DFT results

crystal & symmetry & case & expt. & theory & remark & result \\
\hline
Th2S3-type Ti2O3 & Pnma & - & Ti2O3 (β, R-3c): formation enthalpy = -1520.9 kJ/mol (298 K) & DFT-PBE & - & formation enthalpy -2.84 eV per atom \\
MgZnO2 & R3m, #160 & - & MgZnO2 (alloy, P63mc): band gap = 4.5 eV (film) & DFT (LDA) & - & theoretical direct gap Eg,dir 1.514 eV \\
CuO & P42/mmc & (101) surface, 5.0 Å film & - & r²SCAN+D3(BJ) & - & theoretical band gap 0.00 eV \\
D023 hafnium trialuminide & - & scandium atom occupying a hafnium lattice site, 1 in 10 & - & DFT-PBEsol & doubtful: it includes the strain energy of another functional's geometry & energy of substitution -0.18 eV \\
poitevinite (H2CuSO5) & - & - & - & PBE+D3(BJ) & doubtful & net magnetic moment μ 0.11 μ_B/atom \\
MnFe2Co & P4mm & (110) surface, 3.9 Å film & - & DFT (LDA) & - & work function 4.16 eV \\
rhombohedral perovskite lanthanum chromite & - & gallium atom occupying a chromium lattice site, 1 in 8 & - & DFT-PBEsol & - & unit cell dimension a 5.485 Å; c lattice constant 13.14 Å; mean distance between the dopant and its 6 nearest neighbours 1.966 Å; relative change in volume per atom 0.454 % \\
(100)-oriented rutile germanium dioxide surface & - & 11.1 Å film & - & PBE+D3(BJ) & - & electron affinity (EA) 6.25 eV \\
Ge2S3Se & - & phosphorus atom occupying a sulfur lattice site (site 1 of 3) in a sheet, 5.56% P & - & DFT-PBE & - & theoretical energy gap between occupied and unoccupied states 0.000 eV \\
(100)-oriented Te8S surface & C2, #5 & 3.7 Å film & - & DFT-PBE & - & theoretical band gap 1.05 eV \\
HfWCN & P3m1, #156 & neutral nitrogen vacancy, 36-atom cell & - & DFT-r2SCAN & - & density of states within about 0.4 eV of the Fermi energy 0.387 states/eV per atom \\
zinc-blende ZnSe & F-43m & (110) surface, 12.0 Å film & surface energy = 0.6 J/m² ((110) face, fracture energy, fracture experiments) & SevenNet-l3i5 (machine-learned potential) & - & surface energy γ 0.36 J/m^2 \\
rhombohedral barium titanate & - & - & BaTiO3 (perovskite): band gap = 3.4 eV (thermal gap (electron-hole ionisation enthalpy), extrapolated to 0 K) & DFT-PBE & - & theoretical widest band gap in the vicinity of the Fermi level 2.355 eV; theoretical energy gap between occupied and unoccupied states 2.355 eV \\
(100)-oriented gamma-TaNO surface & - & 12.4 Å film & bulk TaNO (C2/m): optical gap = 2.15 eV (roughly, at an unstated temperature) & RPBE & - & theoretical band gap 2.12 eV \\
InGaAl2O6 & Pm, #6 & - & - & HSEsol & - & theoretical band gap 4.16 eV \\
Mg3ZnTe4 & P-43m & I substituting for Te, 1 in 16 & - & DFT-PBEsol & doubtful & M_tot per cell 0.230 Bohr magnetons; largest on-site spin moment 0.011 Bohr magnetons \\
MnCoAlSi & F-43m, #216 & - & - & MACE-MPA-0 (machine-learned potential) & - & VRH shear modulus G 95.77 GPa; VRH-averaged elastic modulus E 244.9 GPa; elastic stiffness constant C11 279.8 GPa; elastic stiffness constant C12 136.8 GPa; elastic stiffness constant C44 116.5 GPa; Voigt-Reuss-Hill Poisson ratio ν_VRH 0.279 \\
TiSiO4 & Pnc2 & neutral Ti vacancy, 24-atom cell & - & DFT-r2SCAN & - & M_tot per cell 4 Bohr magnetons; largest on-site spin moment 0.671 Bohr magnetons \\
Zr2Ti2GaAl3 & P2/m, #10 & - & - & DFT-PBE & - & mass density 5.013 g/cm3; mean distance to the closest neighbouring atom 2.912 Å; unit cell dimension a 5.835 Å; cell length b 2.952 Å; c lattice constant 8.247 Å; angle between the a and c axes of the conventional cell 90.05 degrees \\
(100)-oriented rhodium germanide surface & Pnma, #62 & 5.7 Å film & - & DFT-PBE & doubtful: it includes the strain energy of another functional's geometry & surface energy γ 1.89 J/m^2 \\
Sc2YInAl2N6 & P1, #1 & neutral scandium vacancy (site 2 of 2), 36-atom cell & - & DFT-HSE06 & - & theoretical widest band gap in the vicinity of the Fermi level 1.446 eV; theoretical energy gap between occupied and unoccupied states 0.549 eV; M_tot per cell 3 Bohr magnetons; largest on-site spin moment 0.597 Bohr magnetons \\
Na4Sb4Se7S & R3m, #160 & - & - & DFT-PBEsol & - & mass density 4.838 g/cm3; mean distance to the closest neighbouring atom 2.866 Å; unit cell dimension a 8.139 Å; c lattice constant 20.89 Å; average distance from Na to its 6 nearest neighbors 2.996 Å \\
Cs4Ag3AuO4 & Fmm2 & - & - & DFT-PBEsol & - & bulk modulus K 25 GPa \\
Ga3AlAs2Bi2 & Pm, #6 & silicon atom occupying a gallium lattice site (site 3 of 3), 16.7% Si & - & DFT-PBE & - & density of states within about 0.4 eV of the Fermi energy 0.184 states/eV per atom \\